Simulation summary

LaPt0.767Rh0.233 (space group Cmcm, No. 63), substitutionally disordered alloy by r2SCAN → energy of formation -1.16 eV per atom
Ca0.75Sc0.25Cu2Si2 (space group I4/mmm), random alloy by r2SCAN → energy of formation -0.45 eV per atom
NiGe0.75Si0.25 (space group Pnma, No. 62), substitutionally disordered alloy by r2SCAN → energy of formation -0.31 eV per atom
rhombohedral AgCd2AtO6 (space group R3, No. 146) by r2SCAN → energy of formation -0.64 eV per atom
rhombohedral InGeTe3 (space group R-3, No. 148) by r2SCAN+rVV10 → energy of formation -0.27 eV per atom
MgV6O15 (space group Cm) by r2SCAN+U → energy of formation -2.40 eV per atom
rhombohedral Mg3IrO6 (space group R-3, No. 148) by r2SCAN → energy of formation -2.07 eV per atom
La4RuN (space group C2/m) by r2SCAN+rVV10 → energy of formation -0.60 eV per atom
Nb0.5Hf0.5B2 (space group P6/mmm), random alloy by r2SCAN → energy of formation -0.91 eV per atom
Sn0.636Si0.364Se2 (space group P-3m1), random alloy by r2SCAN+rVV10 → energy of formation -0.40 eV per atom
CuAl0.25Ga0.75Te2 (space group I-42d), random alloy by r2SCAN+rVV10 → energy of formation -0.34 eV per atom
In0.5Sc0.5TaO4 (space group P2/c), random alloy by r2SCAN → energy of formation -3.05 eV per atom
La0.208In1.792O3 (space group Ia-3, No. 206), substitutionally disordered alloy by r2SCAN → energy of formation -2.01 eV per atom
BaSn0.762Zr0.238O3 (space group Pm-3m, No. 221), substitutionally disordered alloy by r2SCAN → energy of formation -2.74 eV per atom
CaGa2 (space group P63/mmc) by r2SCAN → energy of formation -0.60 eV per atom [experiment: formation enthalpy -116 kJ/mol (give or take 0.05, at 298 K, by liquid-gallium solution calorimetry)]
Hg0.633Ge0.367Te (space group F-43m), random alloy by r2SCAN+rVV10 (remark: The cell didn't keep the structure that is given, since its atoms moved up to 1.7 Å from their sites and it was strained by 25%, so its values are those of a distorted form) → energy of formation -0.04 eV per atom
orthorhombic V3O5F (space group Pmn2_1, No. 31) by r2SCAN+U → energy of formation -2.61 eV per atom
CaCu3MnTi3O12 (space group Im-3), random alloy by r2SCAN+U → energy of formation -2.38 eV per atom
clinopyroxene CaFeGe2O6 by r2SCAN+U → energy of formation -2.21 eV per atom
monoclinic C13H14Cl2N2Pb (space group P2_1/m, No. 11) by r2SCAN+rVV10 → energy of formation -0.17 eV per atom
Ba2Mn3As2O2 (space group I4/mmm) by r2SCAN → energy of formation -1.64 eV per atom
Pt0.25Mo0.75S2 (space group R3m, No. 160), substitutionally disordered alloy by r2SCAN+rVV10 (remark: The cell didn't keep the structure that is given, since its atoms lie 0.32 Å (rms) from their sites, so its values are those of a distorted form) → energy of formation -0.67 eV per atom
trigonal Bi2SbTe3 (space group P-3m1, No. 164) by r2SCAN+rVV10 → energy of formation -0.22 eV per atom
Bi2Te2O5(TeO3)2 (space group P21/c) by r2SCAN → energy of formation -1.17 eV per atom
MnSnO3 (space group R3c) by r2SCAN+U → energy of formation -1.97 eV per atom
Ti2ZnC MAX phase by r2SCAN → energy of formation -0.62 eV per atom
ZnSn0.75Si0.25P2 (space group I-42d), random alloy by r2SCAN → energy of formation -0.29 eV per atom
triclinic Pb4BiO4(PO4) (space group P-1, No. 2) by r2SCAN+rVV10 → energy of formation -1.69 eV per atom
Nb0.767Fe0.233B (space group Cmcm, No. 63), substitutionally disordered alloy by r2SCAN → energy of formation -0.62 eV per atom
monoclinic SnAsSe4 (space group C2/m, No. 12) by r2SCAN+rVV10 → energy of formation -0.20 eV per atom
EuPtAs (space group I41md) by r2SCAN → energy of formation -1.24 eV per atom
CuGa0.625Al0.375S2 (space group I-42d, No. 122), substitutionally disordered alloy by r2SCAN → energy of formation -0.81 eV per atom